Computed values

Q: What does Boltzmann equation in r2SCAN, with Be's mass set to 65.4 give for tetragonal zinc beryllium sulfide (ZnBeS2) in P-4m2, No. 115 (temperature: 300, grain: 20, mass of: Be, mass: 65.4)?
A: The r2SCAN Boltzmann-transport lattice thermal conductivity κ_lat at room temperature, averaged over x, y and z, with the mass of one element artificially changed is 25.57 W m⁻¹ K⁻¹, the lattice thermal conductivity along the most conductive direction at room temperature (BTE, r2SCAN, atomic mass of one element changed) is 26.80 W m⁻¹ K⁻¹, the lowest directional κ_L at room temperature (r2SCAN, phonon BTE, mass of one element altered) is 23.11 W m⁻¹ K⁻¹, the lattice thermal conductivity anisotropy κ_max/κ_min at room temperature with one element's mass changed (BTE, r2SCAN) is 1.16, the κ_lat (avg., isotopically pure, 300 K, r2SCAN-BTE, mass of one element modified) is 26.32 W m⁻¹ K⁻¹ and the mean relative phonon linewidth at room temperature (BTE, r2SCAN, one element's mass changed) is 1.26 %.

Task: estimate the DFT-r2SCAN result for BaMg2Ag4 in I4/mmm.
Answer: average volume per atom 22 Å3/atom

Q: What does DFT-r2SCAN give for a (111) slab of cubic Ac-Pb compound AcPb3 in Pm-3m, No. 221?
A: The WF is 3.4 eV.

Q: What does DFT-r2SCAN give for tetragonal zirconium molybdenum nitride (Zr2MoN2) in I4/mmm, No. 139 (spin-orbit: if heavy)?
A: The r2SCAN resistivity of a square wire of width 8 nm at room temperature, including any spin-orbit correction is 22.6 uOhm cm.

In the lab, La2Cu2O5 (Pbam) shows a volume of 12.53 Å³/atom (diffraction).
Q: What does r2SCAN+U give for monoclinic lanthanum copper oxide (La2Cu2O5) in C2/c, No. 15?
A: The average volume per atom is 13 Å3/atom.

Q: What does DFT-HSE06 give for tetragonal indium tungsten nitride (In2WN4) in I-42d, No. 122?
A: The computed energy gap is 2.9 eV.

Q: What does DFT-r2SCAN give for a (10-13) slab of trigonal lithium rhodium germanide (LiRh3Ge6) in P-3m1, No. 164?
A: The E_surf is 0.8 J m⁻².

Q: What does r2SCAN+rVV10 give for tetragonal thallium gallium aluminum arsenide (TlGaAl2As4) in I-4, No. 82?
A: The incompressibility is 69 GPa.

Task: estimate the DFT-r2SCAN result for LiCa4Al6Ge6 in Im-3m.
Answer: density 3.72 g/cc, cohesive energy (E_coh) 3.52 eV per atom and DOS at the Fermi level 0.455 per eV per atom

Task: estimate the DFT-r2SCAN result for cubic strontium calcium nickel hydride (SrCaNi2H6) in Fm-3m, No. 225.
Answer: modulus of elasticity in shear 55 GPa and elastic modulus 139 GPa

Q: What does DFT-r2SCAN give for rhombohedral Th-Ni-In-Bi compound Th2Ni2InBi in R3m, No. 160?
A: The net spin moment is 0.0 μB/atom.

Task: estimate the a learned potential, quasi-harmonic to first order, on a structure that the potential relaxed and DFT didn't result for rhombohedral Ni-Cd compound Ni7Cd6 in R-3m, No. 166.
Answer: direction-averaged linear CTE at room temperature (MLIP) 16.1 ppm/K, mean linear thermal expansion coefficient from 300 to 1000 K predicted by a machine-learning potential 16.6 ppm/K, thermodynamic Grüneisen parameter at room temperature computed with a machine-learned interatomic potential 2.09, constant-volume temperature derivative of pressure at room temperature from a machine-learned force field 5.68 MPa/K, axial thermal expansivity along a at room temperature using a machine-learned force field 16.0 ppm/K and b-axis CTE at room temperature (ML potential) 16.0 ppm/K

Task: estimate the r2SCAN, quasi-harmonic to first order result for orthorhombic strontium calcium zirconium oxide (SrCaZr2O6) in Pmc21, No. 26.
Answer: direction-averaged linear expansion coefficient α_L(300 K) computed with the r2SCAN functional 8.6 ppm/K, mean linear CTE (300–1000 K, r2SCAN) 9.8 ppm/K, mode-averaged Grüneisen parameter at room temperature calculated with the r²SCAN functional 1.61, isochoric temperature derivative of pressure at room temperature from r2SCAN 4.04 MPa/K, r2SCAN lattice thermal expansion coefficient (1/a)(da/dT) at room temperature 11.7 ppm/K and linear thermal expansion coefficient along the b axis at room temperature (r2SCAN) 12.3 ppm/K

Task: estimate the HSE06, on the structure from r2SCAN+U, of the electrons alone, at long wavelengths result for La4Ni2HfTiO12 in P-1.
Answer: refractive index n 2.173 and birefringence magnitude 0.050

Task: estimate the DFT-r2SCAN result for monoclinic silver copper indium sulfide (AgCuIn2S4) in Pc, No. 7.
Answer: density 4.81 g/cc, E_hull (compound itself excluded from the hull) 6 meV/atom and cohesive energy (E_coh) 3.52 eV per atom

Task: estimate the DFT-r2SCAN result for HfTiSn2O6 in R3m (gap: HSE06, wavelength: 589, thickness: 500).
Answer: computed Kane energy parameter of the lowest vertical band-to-band transition 0.35 eV